Computed values

Formula  Symmetry  System  Theory  Volume [Å3/atom]  measured
tetragonal BeCu2GeTe4  I-42m  -  r²SCAN+SOC  26  -
chalcopyrite magnesium germanium arsenide  -  -  PBEsol+D3(BJ)  24  -
orthorhombic V2MoAl intermetallic  Immm  -  r2SCAN  14  -
PbHfO3  R3m  -1.5% biaxial strain in the (0001) plane  LDA  14  unstrained PbHfO3 (Pbam): volume 14.12 Å³/atom (diffraction)
monoclinic Sr3Ca3Pt3AgAu2  C2  -  r2SCAN  26  -
trigonal Sr3ZrAl2O9 (strontium zirconium aluminum oxide)  P-3m1  -  PBEsol  12  -
tetragonal TaTiCo6 intermetallic  P4/mmm  -  LDA  11  -
rock-salt barium telluride  Fm-3m  +0.75% isotropic strain within the (001) plane  r2SCAN  45  unstrained BaTe (Fm-3m): volume 42.62 Å³/atom (diffraction)
trigonal In3N2P  P3m1  -  HSE06  18  -
Na2In2S3Se  C2  -  PBEsol  27  -
trigonal Sn2S3Se  P3m1  -  rev-vdW-DF2  23  -
cubic MgHfRuCu intermetallic  F-43m  -  r2SCAN  16  -
orthorhombic CoCuAl2 intermetallic  Imm2  -  PET-OMat-S (machine-learned potential)  13  -
Fr2NaGaCl3F3  Fmm2  -  r²SCAN+D3(BJ)-ATM  24  -
PrAuSi  P63mc  -  r2SCAN  23  -
tetragonal RaAuSeF  P4/nmm  -0.5% isotropic strain within the (110) plane  PET-MAD-S 1.6 (machine-learned potential)  24  -